Calculated properties

We ran GGA-PBEsol on stannite-type Cu2HgSiTe4 (remark: doubtful: the gap is so narrow that the bands may be crossed or inverted) and found that its calculated band gap Eg is 0.05 eV. We ran r²SCAN+D3(BJ) on Ba2SrH3O3Br3 [R3] (+1% uniaxial strain along [11-20]) and found that its calculated band gap Eg is 4.83 eV. We ran TPSSh on CuPt-ordered Ga2PAs (under biaxial strain of +1% in the (0001) plane) and found that its calculated band gap Eg is 1.61 eV. In experiments on unstrained Ga2PAs (alloy, F-43m), the band gap is 2.0 eV (300 K). When ScGa2AlN4 [No. 115] (under biaxial strain of -3% in the (110) plane) is calculated with PBE0, the calculated band gap Eg is 4.28 eV.